DFT results

Within PBE0@PBE, TaYO$_4$ in No. 115 (at 8 GPa) is found to have a theoretical minimum direct band gap of 5.456 eV. In experiments on TaYO4 (C2/c) at ambient pressure, the band gap is 5.0 eV (transmittance).
GaCuCl$_4$ in No. 65 (at 4 GPa) was studied in HSE06, where its theoretical minimum direct band gap equals 1.754 eV.
ZrO$_2$ in No. 12 was studied in HSE03, where its theoretical minimum direct band gap equals 5.952 eV. Experimentally, ZrO2 (monoclinic, P21/c) has a smallest direct gap of 5.3 eV (electron energy loss spectroscopy).
Within PBEsol, ordered Sn$_{0.5}$Ge$_{0.5}$S$_{0.5}$Se$_{0.5}$ in No. 160 is found to have a theoretical minimum direct band gap of 0.161 eV.